First-principles data

## orthorhombic SnPb3S3Se [Pmmm]
DFT (PBEsol) results
cell volume per atom: 25.8 Å³/atom

## MgZnO2 [I41/amd], on the lattice of MgNiO2
DFT (PBEsol) results
lowest optical-branch frequency at the BZ center (negative for an imaginary mode): 163.6 cm⁻¹

## trigonal InGa4AlN6 [P3m1]
r2SCAN meta-GGA results
effective mass of electrons: 0.19 mₑ

## cubic MgZrCo4 [F-43m]
EAM (force field) results
Voigt–Reuss–Hill shear modulus: 59.59 GPa
VRH Young's modulus: 158.8 GPa
C11: 220.7 GPa
C12: 126.5 GPa
C44: 69.75 GPa
Voigt-Reuss-Hill Poisson ratio ν_VRH: 0.332

## tetragonal Ga2BiAs [P-4m2]
r2SCAN meta-GGA results
cell volume per atom: 27.2 Å³/atom

## tetragonal KN3 [P4/mmm]
DD-r2SCANH results
calculated E_g (direct): 7.133 eV

## monoclinic RbTlIn2Cl4 [P2/m]
r2SCAN meta-GGA results
lowest optical-branch frequency at the BZ center (negative for an imaginary mode): -57.72 cm⁻¹
average electronic part of the relative permittivity: 3.828
zero-frequency electronic refractive index (directional average): 1.956

## tetradymite (Bi2Te2S), shear strain of +3.6% between the [11-20] and [0001] directions
B3LYP results
calculated band gap E_g: 1.14 eV
measured: unstrained Bi2Te2S (R-3m): band gap = 0.22 eV (polycrystal, from the Seebeck coefficient against temperature)

## monoclinic CdSnO3 [P21/m], uniaxial strain ε = -1.5% along [010]
WC results
strain energy: 1.735 meV/atom
σ_uniaxial (tensile > 0): -2.435 GPa

## trigonal ZrNiAgAl [P-3m1]
EAM (force field) results
bulk modulus: 91 GPa

## ScHfMo4 [F-43m]
TM results
DOS near E_F (about ±0.2 eV): 0.746 states/eV per atom

## tetragonal TiIrRhIn [I-4m2]
PET-OMat-S (machine-learned potential) results
cell volume per atom: 15.9 Å³/atom

## triclinic ordered Ga0.2Sc0.6Al0.2N [P1]
PET-MAD-S 1.6 (machine-learned potential) results
Voigt–Reuss–Hill shear modulus: 57.09 GPa
VRH Young's modulus: 153.0 GPa
Γ-point frequency of the computational cell's topmost phonon branch: 670.8 cm⁻¹
mixing enthalpy with respect to I-4 GaAl4N5 and I-4 GaSc4N5: 28.14 meV/atom
Voigt-Reuss-Hill Poisson ratio ν_VRH: 0.340
polycrystalline longitudinal sound velocity: 7.801 km/s

## tetragonal BeS [P42/mnm], uniaxial strain ε = +1% along [001]
DFT (PBEsol) results
cell volume per atom: 14.9 Å³/atom

## K2NaLiSSe [Pmm2], +1% biaxial strain in the (100) plane, other dimensions held
DFT (PBEsol) results
strain energy: 0.929 meV/atom
mean biaxial stress (tension positive): 0.586 GPa

## tetragonal TaTiWMo [P4mm]
PET-OMat-S (machine-learned potential) results
remark: without LO-TO splitting
highest Γ-point phonon frequency: 267 cm⁻¹

## orthorhombic Ba2CuPdSn6 [Amm2]
PET-MAD-S 1.6 (machine-learned potential) results
formation energy per atom: -0.56 eV atom⁻¹

## monoclinic KRbLi2ZrTe4 [P2]
HSE06 hybrid DFT results
remark: without LO-TO splitting
highest Γ-point phonon frequency: 362 cm⁻¹

## tetragonal KCdI2Br [P4/mmm]
DFT-LDA results
bulk modulus: 28 GPa

## monoclinic ordered Sn0.4Si0.6 [C2/m]
DFT (PBEsol) results
lowest optical-branch frequency at the BZ center (negative for an imaginary mode): 58.31 cm⁻¹
lattice thermal conductivity at 300 K, averaged over x, y and z: 19.18 W m-1 K-1
average lattice thermal conductivity of the isotopically pure crystal at 300 K: 20.23 W m-1 K-1

## orthorhombic CoPt3O6 [Cmmm]
MS1 results
remark: not the ground state
cell volume per atom: 11.2 Å³/atom

## trigonal Ni2Cu2Ge [P-3m1], lattice fixed to that of Ni2Zn2Ge
HSE06 hybrid DFT results
DOS near E_F (about ±0.2 eV): 0.434 states/eV per atom

## NiCu [I41/amd]
r2SCAN meta-GGA results
in-plane ρ_0 × λ (⊥ c): 11.73 10⁻¹⁶ Ω m²
ρλ along the c-axis: 11.53 10⁻¹⁶ Ω m²

## orthorhombic YScPdCu [Amm2]
DFT (PBEsol) results
DOS near E_F (about ±0.2 eV): 0.707 states/eV per atom
average band velocity magnitude at E_F: 3.605 10⁵ m/s
Voigt–Reuss–Hill shear modulus: 26.96 GPa
VRH Young's modulus: 73.49 GPa
Drude plasma energy ħω_p averaged over directions: 3.646 eV
direction-averaged ρλ: 15.54 10⁻¹⁶ Ω m²

## rhombohedral Ga2Al2BSb5 [R3m]
PET-OMAD-S (machine-learned potential) results
lowest optical-branch frequency at the BZ center (negative for an imaginary mode): 32.53 cm⁻¹

## BC8 Si
DFT (PBEsol) results
remark: doubtful: differences from other cells or methods may come from unequal k-meshes, smearings or other settings; without LO-TO splitting
highest Γ-point phonon frequency: 458 cm⁻¹
measured: Si (Fd-3m): highest zone-centre phonon = 520 cm⁻¹ (Raman scattering)

## MgIr2In [P4/mmm]
DFT (PBEsol) results
DOS near E_F (about ±0.2 eV): 0.304 states/eV per atom
average band velocity magnitude at E_F: 8.080 10⁵ m/s
Voigt–Reuss–Hill shear modulus: 88.33 GPa
VRH Young's modulus: 228.4 GPa
C11: 319.8 GPa
C12: 83.71 GPa

## tetragonal SrCd2Sn2 [I4/mmm]
MACE-MPA-0 (machine-learned potential) results
formation energy per atom: -0.33 eV atom⁻¹

## monoclinic SrTa2O6 [C2/m]
HISS results
calculated E_g (direct): 6.619 eV
measured: SrTa2O6 (orthorhombic, Pnma): band gap = 4.4 eV

## tetragonal TiTa [P4/mmm]
DFT (PBEsol) results
calculated density: 11.27 g cm⁻³
average nearest-neighbour interatomic distance: 2.798 Å
lattice parameter a: 3.255 Å
c: 3.182 Å
average distance from the Ta site to its 8 nearest neighbors: 2.798 Å

## SrCaNI [P-3m1]
DFT (PBEsol) results
remark: without LO-TO splitting
highest Γ-point phonon frequency: 438 cm⁻¹

## trigonal SrBeSbH [P3m1]
PET-OMAD-S (machine-learned potential) results
cell volume per atom: 18.4 Å³/atom